Simulation summary

Q: What does DFT-PBEsol give for ordered Si0.5Sn0.5 (#186)?
A: The volume is 26.9 Å³/atom.

Q: What does N12 give for Al3B2As4Sb (#160)?
A: The volume is 19.7 Å³/atom.

Task: estimate the DFT-r2SCAN result for GaBAsSb (#25).
Answer: volume 20.5 Å³/atom

Task: estimate the HSE06+D3 result for 2H-GaS.
Answer: volume 22.0 Å³/atom
In experiments on it, the volume is 21.57 Å³/atom (diffraction).